{"formula": "tetragonal Al2PtRh(110) slab", "sg": "P4/mmm", "case": "4.4 Å thick film", "xc": "LDA", "work function [eV]": 4.97}
{"formula": "hexagonal TiB2", "case": "neutral H at an interstitial site (H_i), supercell of 24 atoms, under titanium-rich conditions", "xc": "PET-OMAD-S (machine-learned potential)", "E_form [eV]": 1.10}
{"formula": "orthorhombic GeS", "case": "nanosheet, 1 ML", "xc": "LDA", "ionization potential [eV]": 5.23, "measured": "GeS (orthorhombic layered, Pnma): ionisation energy = 5.74 eV (XPS)"}
{"formula": "orthorhombic Ti2PbBaO6", "sg": "Imm2", "xc": "GGA-PBE", "density ρ [g/cc]": 6.709, "⟨d_NN⟩ [Å]": 2.017, "cell parameter a [Å]": 5.752, "lattice constant b [Å]": 7.868, "c lattice constant [Å]": 5.866, "average nearest-neighbor distance around Ba (CN = 12) [Å]": 2.871}